{"formula": "Al2NP", "sg": "#38", "xc": "LDA", "remark": "doubtful: it includes the strain energy of another functional's geometry", "energy of formation [eV/atom]": -0.41}
{"formula": "Sr2Ag5Zn5 intermetallic", "sg": "#183", "case": "+0.5% (0001) biaxial strain", "xc": "PET-OMat-S (machine-learned potential)", "energy relative to the unstrained cell [meV/atom]": 0.274, "mean in-plane stress, positive in tension [GPa]": 0.419}
{"formula": "theta-Al2O3", "case": "under uniaxial strain of +1.5% in the [010] direction", "xc": "PBE", "volume [Å³/atom]": 9.7, "expt.": "unstrained Al2O3 (C2/m): volume = 9.37 Å³/atom (diffraction)"}
{"formula": "PtTe (platinum telluride)", "sg": "#194", "xc": "PBE", "density [g/cm³]": 11.93, "mean distance to the nearest neighbour [Å]": 2.831, "lattice constant a [Å]": 4.295, "lattice constant c [Å]": 5.622, "mean distance from the Pt site to its 6 nearest neighbours [Å]": 2.837, "expt.": "a = 4.14, c = 5.46 Å (NiAs type (B8))"}
{"formula": "BiTeF", "sg": "P63mc", "xc": "rVV10", "mean electron mass [m_e]": 0.27}
{"formula": "HfZr2MoN4 (hafnium zirconium molybdenum nitride)", "sg": "#12", "xc": "PET-OMat-S (machine-learned potential)", "shear modulus (Hill average) [GPa]": 116.0, "Young's modulus (Hill average) [GPa]": 302.1, "Poisson's ratio (Hill average)": 0.302, "longitudinal speed of sound in a polycrystal [km/s]": 6.655, "transverse speed of sound in a polycrystal [km/s]": 3.546, "elastic Debye temperature [K]": 522.0}
{"formula": "KCu3O2 (potassium copper oxide)", "sg": "#166", "xc": "PBEsol", "static permittivity": 6.6}
{"formula": "TaNb3Sb4 (tantalum niobium antimonide)", "sg": "#25", "xc": "PBE", "remark": "without LO-TO splitting", "top optical phonon [cm-1]": 229}
{"formula": "Fe3GaN (iron gallium nitride)", "sg": "#221", "xc": "PET-OMat-S (machine-learned potential)", "volume [Å³/atom]": 10.3}
{"formula": "TaTiSi2 (tantalum titanium silicide)", "sg": "#65", "case": "+1.6% (010) biaxial strain", "xc": "LDA", "density of states within about 0.2 eV of the Fermi level [states/eV per atom]": 0.528, "energy relative to the unstrained cell [meV/atom]": 8.643, "mean in-plane stress, positive in tension [GPa]": 5.720}
{"formula": "CoNi3 intermetallic", "sg": "#166", "case": "-1.5% (0001) biaxial strain", "xc": "PET-OMat-S (machine-learned potential)", "energy relative to the unstrained cell [meV/atom]": 6.950, "mean in-plane stress, positive in tension [GPa]": -7.128}
{"formula": "AgScV2O6", "sg": "P4/mmm", "xc": "PET-OMat-S (machine-learned potential)", "volume [Å³/atom]": 11.1}
{"formula": "HfTi2N3 (hafnium titanium nitride)", "sg": "#164", "xc": "SCAN", "density of states within about 0.2 eV of the Fermi level [states/eV per atom]": 0.346}
{"formula": "Rb2Te (rubidium telluride)", "sg": "#194", "case": "pressurized to 6 GPa", "xc": "PET-MAD-S 1.6 (machine-learned potential)", "lowest optical phonon at the zone centre (negative if imaginary) [cm⁻¹]": 58.60}
{"formula": "CsLiCrO4", "sg": "F-43m", "xc": "PBEsol", "volume [Å³/atom]": 19.3}
{"formula": "Tl2Ag2SnS4 (thallium silver tin sulfide)", "sg": "#72", "xc": "PBEsol", "density [g/cm³]": 6.727, "mean distance to the nearest neighbour [Å]": 2.605, "lattice constant a [Å]": 5.612, "lattice constant b [Å]": 11.52, "lattice constant c [Å]": 13.31, "mean distance from the Ag site to its 6 nearest neighbours [Å]": 2.735}
{"formula": "HfSi5N8", "sg": "#166", "xc": "WC", "remark": "doubtful: it includes the strain energy of another functional's geometry", "energy of formation [eV/atom]": -1.06}
{"formula": "NaLaRu2O6 (sodium lanthanum ruthenium oxide)", "sg": "#123", "xc": "PBEsol", "remark": "doubtful", "largest spin moment on one atom [μB]": 0.217}
{"formula": "β-Cu2P2O7", "sg": "#12", "case": "-1% (100) biaxial strain", "xc": "PBE+U+D3(BJ)", "remark": "not the ground state", "net moment [μB/atom]": 0.18}
{"formula": "Cd3BeS3Se", "sg": "#156", "xc": "PET-MAD-S 1.6 (machine-learned potential)", "shear modulus (Hill average) [GPa]": 12.77, "Young's modulus (Hill average) [GPa]": 35.77, "elastic constant C11 [GPa]": 67.62, "elastic constant C12 [GPa]": 54.26, "elastic constant C13 [GPa]": 45.13, "elastic constant C33 [GPa]": 127.8}
{"formula": "Cu2SnS3", "sg": "Cc", "case": "-0.8% biaxial strain in the (100) plane", "xc": "PBE+D3", "energy relative to the unstrained cell [meV/atom]": 1.121, "mean in-plane stress, positive in tension [GPa]": -1.132}
{"formula": "InPb2BiO6 (indium lead bismuth oxide)", "sg": "#225", "xc": "PBE", "volume [Å³/atom]": 15.1}
{"formula": "TeMoO6", "sg": "P4/mbm", "case": "at 20 GPa", "xc": "PBEsol", "volume [Å³/atom]": 11.5}
{"formula": "Mn6InGaC2 (manganese indium gallium carbide)", "sg": "#225", "case": "ferromagnetic (111) planes stacked antiferromagnetically", "xc": "PBEsol", "net moment [μB/atom]": 0.01}
{"formula": "Ag2GeO3", "sg": "#36", "xc": "LDA", "remark": "doubtful: it includes the strain energy of another functional's geometry", "energy of formation [eV/atom]": -0.97}
{"formula": "TaWAl6 intermetallic", "sg": "#187", "xc": "optB88-vdW", "density of states within about 0.2 eV of the Fermi level [states/eV per atom]": 0.606}
{"formula": "TaVC", "sg": "P3m1", "xc": "r2SCAN", "energy of formation [eV/atom]": -0.61}
{"formula": "anti-CdI2-type Ta2C", "xc": "PET-MAD-S 1.6 (machine-learned potential)", "volume [Å³/atom]": 13.8, "expt.": "volume = 13.77 Å³/atom (293 K, diffraction)"}
{"formula": "PbCdS2 (lead cadmium sulfide)", "sg": "#156", "xc": "PBE", "volume [Å³/atom]": 30.7}
{"formula": "rock-salt TiC", "sg": "Fm-3m", "xc": "r2SCAN", "volume [Å³/atom]": 10.1, "expt.": "volume = 10.13 Å³/atom (diffraction)"}
{"formula": "ZrSiC2", "sg": "#186", "xc": "vdW-DF-cx", "remark": "doubtful: it includes the strain energy of another functional's geometry", "energy of formation [eV/atom]": -0.03}
{"formula": "L12 Fe3Ga", "xc": "WC", "density of states within about 0.2 eV of the Fermi level [states/eV per atom]": 0.438, "spin polarisation near the Fermi level [%]": -36.91, "largest spin moment on one atom [μB]": 2.396, "expt.": "Fe3Ga (Fm-3m): ordered moment = 1.7 μB (for Fe)"}